Calculated properties

- strontium orthotitanate (Pbam, No. 55): PBEsol (remark: without LO-TO splitting) maximum zone-center phonon frequency (no LO-TO splitting) 657 cm^-1 [observed: Sr2TiO4 (I4/mmm): highest zone-centre phonon 578 cm⁻¹ (powder, Raman)]
- BaCu2GeSe4 (I222), -1.5% biaxial strain in the (001) plane: PBEsol (remark: without LO-TO splitting) maximum zone-center phonon frequency (no LO-TO splitting) 284 cm^-1
- Ru3Zn (P-6m2, No. 187), biaxially strained by +1% in the (10-10) plane: PET-OMat-S (machine-learned potential) (remark: without LO-TO splitting) maximum zone-center phonon frequency (no LO-TO splitting) 275 cm^-1
- monoclinic barium carbonate, 8 GPa: PBEsol (remark: without LO-TO splitting) maximum zone-center phonon frequency (no LO-TO splitting) 1466 cm^-1 [observed: BaCO3 (Pnma) at ambient pressure: highest zone-centre phonon 1520 cm⁻¹ (unpolarised Raman)]